Computed values

Compound	Symmetry	System	measured	Method	Calculated smallest direct gap [eV]
LiC	Immm, orthorhombic	ε_biax = +2% in the (001) plane, all other strains zero	-	HSE06@PBE	4.796
Sc₂O₂S	P6₃/mmc, hexagonal	ε = +1.5% along [1-100], all other strain components zero	-	DFT-PBE	2.738
SnSe2	-	sheet, on the lattice of SnS2	-	HSEsol	1.762
ordered Ga₀.₅In₁.₅O₃	Pm, monoclinic	uniaxially strained by +2% along [100]	-	DFT-PBEsol	1.021
Ag₂H₂OTe	Pm, monoclinic	-	-	r²SCAN+rVV10	0.305
ordered Hf₀.₅Zr₀.₅O₂	C2/m, monoclinic	(010) biaxial strain, ε = +1%	-	HSE06@PBE	5.433
ScPb₂TaO₆	Amm2, orthorhombic	(010) biaxial strain, ε = +3.6%	-	DFT-PBE	2.984
ordered Mg₀.₆Cd₀.₂Hg₀.₂S₀.₂Se₀.₈	Pm, monoclinic	ε_biax = +2.4% in the (001) plane, all other strains zero	-	HSE06@PBE	1.444
Rb₂InScSe₄	I-42m, tetragonal	-	-	DFT-r2SCAN	2.803
In2GaAlO6	P-6m2	+3% shear strain between [0001] and [11-20]	-	HSE06@PBE	3.440
CdIn2Se4	P-42m	-1.2% uniaxial strain along [100]	unstrained CdIn2Se4 (pseudocubic, P-42m): smallest direct gap 1.72 eV (300 K, optical)	DFT-PBEsol	0.878
ordered GeS₀.₅Se₀.₂₅Te₀.₂₅	Cm, monoclinic	uniaxially strained by +1.5% along [001]	-	HSE06@PBE	0.597
rutile GeO₂	P4₂/mnm, tetragonal	-	band gap 4.68 eV (rutile, 10 K, optical absorption)	GW (G₀W₀@PBE)	3.648
Co₃InPbS₂	R-3m, rhombohedral	(0001) biaxial strain, ε = -1.5%	-	DFT-PBEsol	0.329
LuZn₃PAs₂	P-6m2, hexagonal	-	-	DFT (LDA)	0.705
ordered AlIn₀.₅Ga₀.₅S₃	P-6m2, hexagonal	-	-	DFT-PBEsol	0.266
Mg2STe	P4/mmm	-	-	revTPSS	1.481
Sc3AlN4	R-3m	-0.5% uniaxial strain along [11-20]	-	DFT-PBE	1.466
SnS	Pnma, orthorhombic	at the lattice parameters of SnSe	unstrained SnS (orthorhombic, Pnma): smallest direct gap 1.3 eV (approximate)	PBE+rVV10L	1.347
Cu2O	Pn-3m	-	band gap 2.2 eV (0 K)	GW (G₀W₀@PBE)	1.008
SnBr₂	Pnma, orthorhombic	(001) biaxial strain, ε = -2.4%	unstrained SnBr2 (Pnma): band gap 3.4 eV (powder, 300 K, diffuse reflectance)	HSE06@PBE	3.014
Si₂O₃	Cmcm, orthorhombic	-	-	HSE06@PBE	1.164
Al2SeS	P-6m2	-	-	DFT (LDA)	2.134
ordered W₀.₅Mo₀.₅S₁.₂₅Se₀.₇₅	Cm, monoclinic	-	-	GFN1-xTB (tight binding)	1.517